Simulation summary

At the r2SCAN level, AlInSeS2 (Cc) (temperature: 300) shows a lattice contribution to the c-axis thermal conductivity at 300 K from Boltzmann transport theory at the r2SCAN level of 4.37 W m-1 K-1. At the r2SCAN level, Cd8Pt4Na (I4/mmm) shows a bulk modulus B of 91 GPa. According to r²SCAN, from the optical spectrum, TmTaC2 (R-3m) has an intraband plasma frequency of 3.46 eV. According to rev-vdW-DF2, cubic rubidium magnesium fluoride has a mean atomic volume of 13.7 A^3/atom. According to r²SCAN+U, Cs2VF6 (Cmcm) (remark: the magnetic order is undecided) has a total magnetic moment per atom of 0.11 μB per atom. According to r2SCAN, NaPbF3 (Pnma) has a calculated density of 6.36 g cm⁻³, a ΔE vs. competing phases of 19 meV/atom and an E_coh of 4.00 eV/atom. At the r²SCAN+rVV10 level, Sc3Sb2Se (Immm) shows a ρλ product of 22.1 10⁻¹⁶ Ω m², a minimum ρλ over the transport axes of 20.7 10⁻¹⁶ Ω m², a product of bulk resistivity and mean free path along the least favourable axis of 23.4 10⁻¹⁶ Ω m² and a spin polarization P of the electric current (P < 0 for minority spin) of 0.00 %. At the r2SCAN level, yttrium sesquicarbide (Y2C3) (I-43d) shows a formation energy from the elements of -0.39 eV/atom. At the r²SCAN+D4 level, ZrHfS6 (Pm) shows a lattice thermal conductivity along the a axis at 300 K from the Boltzmann transport equation with r2SCAN of 10.17 W m-1 K-1, a κph(300 K) parallel to b from the Peierls–Boltzmann equation at the r²SCAN level of 21.92 W m-1 K-1, a lattice contribution to the c-axis thermal conductivity at 300 K from Boltzmann transport theory at the r2SCAN level of 1.47 W m-1 K-1, a 4ph scattering rate Γ_4ph normalised by the total rate for heat-carrying modes at 300 K (BTE with r2SCAN force constants) of 9.6 %, a phonon mean free path at which the normalized cumulative κL reaches 0.5 (BTE with r2SCAN, T = 300 K) of 78.1 nm and a lattice contribution to the thermal conductivity at 300 K (directional average, single isotope per element, r2SCAN + BTE) of 11.26 W m-1 K-1. At the r2SCAN level, ScY2Te4 (C2/m) shows a bulk modulus B of 42 GPa. According to r2SCAN, Be3CdSe4 (R3m) has a lattice thermal conductivity along the a axis at 300 K from the Boltzmann transport equation with r2SCAN of 13.55 W m-1 K-1, a κph(300 K) parallel to b from the Peierls–Boltzmann equation at the r²SCAN level of 13.55 W m-1 K-1, a lattice contribution to the c-axis thermal conductivity at 300 K from Boltzmann transport theory at the r2SCAN level of 5.76 W m-1 K-1, a phonon mean free path at which the normalized cumulative κL reaches 0.5 (BTE with r2SCAN, T = 300 K) of 34.4 nm, a lattice contribution to the thermal conductivity at 300 K (directional average, single isotope per element, r2SCAN + BTE) of 12.04 W m-1 K-1 and a 4ph scattering rate Γ_4ph normalised by the total rate for heat-carrying modes at 300 K (BTE with r2SCAN force constants) of 13.0 %. According to r²SCAN+rVV10, Y4BSe3 (Cmmm) has a mean atomic volume of 22.9 A^3/atom. At the r2SCAN level, Ta4CN (P-3m1) shows a mean atomic volume of 13.6 A^3/atom. At the HSE06 level, Rb2PbCl6 (Fm-3m) shows a calculated smallest direct gap of 2.39 eV. At the r2SCAN level, keithconnite (Pd20Te7) shows an average interband ε2 from 800 to 2500 nm of 40.3, a spectrally averaged (700–1350 nm) volume-normalised absorption of a small nanosphere in water of 5.4 μm² per μm³ and a spectrally averaged (400–700 nm) volume-normalised absorption of a small nanosphere in water of 17.7 μm² per μm³. According to r2SCAN, yttrium oxytelluride (Y2O2Te) (I4/mmm) has a calculated density of 5.84 g cm⁻³, a ΔE vs. competing phases of -108 meV/atom and an E_coh of 6.49 eV/atom. According to HSE06, W2Y2O7 (R3m) has a calculated band gap Eg of 0.15 eV. According to HSE06 without spin-orbit coupling, at 300 K, BiAlB2O6 (R-3) (carriers: electrons) has a m*_DOS (electrons, HSE06, no SOC) of 7.29 m_0. At the r2SCAN level, TiZr2C2 (C2/m) shows a ρ(300 K) for 8 nm × 8 nm wire (r2SCAN, SOC-corrected where applicable) of 31.6 uOhm cm, an electron Drude lifetime τD at T = 300 K from r2SCAN, with spin–orbit correction if any of 16.4 fs, an electron-phonon resistivity at 77 K in the Ziman approximation of 2.20 uOhm cm, a ħω_p (r2SCAN, incl. any SOC correction) of 3.17 eV, a r2SCAN phonon-limited temperature coefficient of resistivity α at 300 K with any correction for spin-orbit coupling of 0.462 % per K and a maximum-to-minimum directional resistivity ratio from r2SCAN with any spin-orbit coupling correction of 2.60. According to r2SCAN, In3CdY4 (P4/mmm) has a calculated band gap Eg of 0.00 eV. At the r²SCAN, with a whole hole level, sinoite (disilicon dinitride oxide) shows a full-core-hole (FCH) N 1s photoabsorption cross section at the lowest-energy peak of 2.247 Mb, a full-core-hole first-peak position in N 1s XAS of 402.84 eV, a first-inflection energy of the nitrogen K absorption edge with a full 1s core hole of 402.1 eV and a position of the nitrogen K-edge absorption maximum in the full core-hole (FCH) approximation of 402.8 eV. At the r²SCAN+U level, Mn3SnP4O16 (Pm) shows a formation energy from the elements of -2.31 eV/atom. At the r²SCAN+rVV10 level, Cu8As (I4/mmm) shows a mean atomic volume of 11.8 A^3/atom. At the r²SCAN+rVV10 level, the (10-14) facet of Bi3Au (R-3m) shows an E_surf of 0.49 J/m^2. At the r2SCAN level, the (011) facet of Cu4Ca3Si4 (Immm) shows an electron work function of 2.78 eV. According to r2SCAN, AlFeCa2PO3 (P4/nmm) has a maximum local moment m_max of 2.26 μ_B, a μ0M of 0.00 T and an E(lowest non-FM order) − E(FM) of -160 meV per magnetic atom. At the PBEsol with ACBN0's U's level, K2PaF7 (C2/c) shows an average ACBN0 Hubbard U on the p orbitals of the most electronegative anion of 9.1 eV. At the r²SCAN+D4 level, Bi8Te3 (R-3m) shows an average interband ε2 from 800 to 2500 nm of 36.8. At the Boltzmann equation in r²SCAN+rVV10 level, tantalum tetraiodide (TaI4) (C2/m) shows a fraction of the phonon thermal conductivity carried by interband tunneling at 300 K (r2SCAN BTE) of 4.80 %, a highest-to-lowest directional ratio of lattice thermal conductivity κl at 300 K obtained by solving the BTE with r2SCAN force constants of 6.51, a minimum over directions of the lattice thermal conductivity κl at 300 K from r2SCAN Boltzmann transport of 0.52 W m-1 K-1, a ⟨Γ/ω⟩ (phonon BTE, r2SCAN, 300 K) of 1.77 % and an average κL at 300 K (BTE, r2SCAN) of 1.52 W m-1 K-1. At the Meep, on PBEsol level, CuTiSiAs (P4/nmm) (gap: HSE06, wavelength: 365, period: 100, width: 30, height: 150) shows a wire-grid PER at 365 nm of 37.0 dB and a wire grid polarizer transmission (365 nm) of 64 %. At the r2SCAN level, MgZnO2 (Pmc21) shows a calculated band gap Eg of 2.66 eV. Measurements on MgZnO2 (alloy, P63mc) find a band gap of 4.5 eV (film). According to HSE06, GaAgGeSe4 (I-4) has a calculated band gap Eg of 2.20 eV. Experiment gives GaAgGeSe4 (tetragonal) a band gap of 2.27 eV.